First-principles data

| crystal | symmetry | system | method | remark | result | measured |
|---|---|---|---|---|---|---|
| SrCa3Rh | Pm-3m | - | r2SCAN meta-GGA | - | density of states within about 0.2 eV of the Fermi level 0.814 states/eV per atom; Drude plasma energy (mean over directions) 3.726 eV; resistivity times mean free path, ρλ (mean over directions) 18.58 10⁻¹⁶ Ω m² | - |
| BeZn5SSe5 | Pm | at 1 GPa | B1WC | - | computed band gap 2.65 eV | - |
| Sn4S6TeSe | Cm | - | DFT-LDA | - | volume 23.8 Å³ per atom | - |
| MgSc2GeO6 | R3 | - | DFT (PBEsol) | doubtful | hole mass (harmonic mean over directions) 2.393 m_e | - |
| KHIBr | P63mc | - | DFT (PBEsol) | - | bulk modulus 8 GPa | - |
| LiZrNO | P-6m2 | - | MACE-MPA-0 (machine-learned potential) | - | elastic constant C44 100.6 GPa; Poisson's ratio (Hill average) 0.324 | - |
| CsKNa2S2 | P4mm | - | PET-OMat-S (machine-learned potential) | without LO-TO splitting | top optical phonon 217 cm⁻¹ | - |
| BaHgSe2 | Amm2 | - | HSE06 hybrid DFT | - | computed band gap 1.98 eV | BaHgSe2 (Pmc21): band gap = 1.56 eV (optical diffuse reflectance spectroscopy) |